With HSE06 hybrid DFT, we obtain for ordered CdS₀.₅Te₀.₅ in Cm, #8 a calculated smallest direct gap of 1.019 eV. With r2SCAN meta-GGA, we obtain for Ba2TiSnO6 in P4/mmm a calculated smallest direct gap of 2.480 eV. With HSE06@PBE, we obtain for Al2 Ga1 In1 N4 in Pm, #6 (+1.2% biaxial strain parallel to (010)) a calculated smallest direct gap of 2.669 eV. Calculations on ordered Ge₀.₂₅Si₀.₇₅O₂ in C2, #5 (-1.2% biaxial strain parallel to (001)) with HSE06@PBE yield a calculated smallest direct gap of 6.856 eV. With GGA-PBE, we obtain for Br1 K2 Na2 P1 in P4mm, #99 a calculated smallest direct gap of 0.239 eV. Calculations on rock-salt CsBr with revPBE yield a calculated smallest direct gap of 4.554 eV. Experiment gives CsBr (Pm-3m) a band gap of 7.3 eV. With HSE06@PBE, we obtain for K1 La1 Te2 in R3̄m, #166 (+2% uniaxial strain parallel to [11̄00]) a calculated smallest direct gap of 2.887 eV. Calculations on Ge1 S1 Sb2 Te3 in R3m, #160 with HSE06 hybrid DFT (remark: doubtful: the step to a band edge, which was taken from another method's bands, may not hold here) yield a calculated smallest direct gap of 0.180 eV. Calculations on K1 O3 Ta1 in Cmcm, #63 with GLLB-SC yield a calculated smallest direct gap of 6.848 eV. When K1 O3 Ta1 (Pm-3m) is measured, the smallest direct gap is 4.35 eV (single crystal, spectroscopic ellipsometry). With HSE06@PBE, we obtain for Mg1 Se1 in P6₃mc, #186 (sheared by +3.6% between the [112̄0] and [11̄00] axes) a calculated smallest direct gap of 3.385 eV. In experiments on unstrained Mg1 Se1 (zincblende, F-43m), the band gap is 4.0 eV. With GW (G₀W₀@PBE), we obtain for tetragonal rutile SnO₂ (+2% biaxial (001) strain at constant perpendicular cell length) a calculated smallest direct gap of 1.279 eV. Measurements on unstrained SnO2 (rutile, P42/mnm) find a band gap of 3.62 eV (298 K). With GW (G₀W₀@PBE), we obtain for chalcopyrite LiGaTe₂ a calculated smallest direct gap of 2.723 eV. Experimentally, it has a band gap of 2.31 eV (chalcopyrite). Calculations on ordered In₀.₅Ga₀.₅P in P3m1, #156 (sheared by +3% between the [112̄0] and [11̄00] axes) with GGA-PBEsol yield a calculated smallest direct gap of 0.511 eV. In experiments on unstrained In0.5Ga0.5P (alloy, F-43m), the band gap is 1.9 eV (295 K). With HSE06@PBE, we obtain for K2LaLuTe4 in C2/m a calculated smallest direct gap of 2.138 eV. With r2SCAN+D3(BJ)-ATM, we obtain for Ge3 Hf3 N8 in Imm2, #44 a calculated smallest direct gap of 1.487 eV. With HSE06@PBE, we obtain for Cd1 Ge2 O6 Zn1 in R3, #146 a calculated smallest direct gap of 3.771 eV.